berlinite AlPO4 (P3121): calculated and measured properties

Volume. Calculations give 13.69 Å³/atom with PET-OMat-S (machine-learned potential), 13.77 Å³/atom with SevenNet-0 (machine-learned potential), 12.95 Å³/atom with MACE-MPA-0+D3(BJ) (machine-learned potential), 13.38 Å³/atom with HSE06, 12.65 Å³/atom with PET-MAD-S 1.6+D3(BJ) (machine-learned potential), 13.96 Å³/atom with MACE-MPA-0 (machine-learned potential), 13.77 Å³/atom with PBE, 13.26 Å³/atom with PET-OMAD-S (machine-learned potential) and 13.79 Å³/atom with SevenNet-l3i5 (machine-learned potential). In the lab it is 12.88 Å³/atom (298 K, diffraction), 12.89 Å³/atom (diffraction) and 12.86 Å³/atom (diffraction).

Formation energy. Calculations give -2.624 eV/atom with PBE, -2.779 eV/atom with HSE06, -2.841 eV/atom with MACE-MPA-0+D3(BJ) (machine-learned potential), -2.829 eV/atom with MACE-MPA-0 (machine-learned potential) and -2.696 eV/atom with SevenNet-0 (machine-learned potential). Experiment gives -1733 kJ/mol, or -2.9936 eV/atom (formation enthalpy, hexagonal, 298 K) and -1733.4 kJ/mol, or -2.9942 eV/atom (formation enthalpy, berlinite, 298.15 K).

Electronic dielectric constant. Calculations give 2.27 with r2SCAN. In the lab it is 2.35 (along c, optical value quoted from Weber's handbook) and 2.32 (in the basal plane, optical value quoted from Weber's handbook).

Lattice constant a. Calculations give 5.061 Å with PBE. Experiment gives 4.942 Å (berlinite, 298 K, X-ray diffraction), 4.943 Å (berlinite, 293 K) and 4.94 Å (hexagonal).

Lattice constant c. Calculations give 11.17 Å with PBE. Measurements give 10.918 Å (α-quartz structure, 173 K, diffraction), 10.96 Å (hexagonal) and 10.97 Å (berlinite, α-quartz type).

Density. Calculations give 2.452 g/cm³ with PBE and 2.51 g/cm³ with HSE06. Experiment gives 2.59 g/cm³ (hexagonal, 298 K) and 2.56 g/cm³ (berlinite).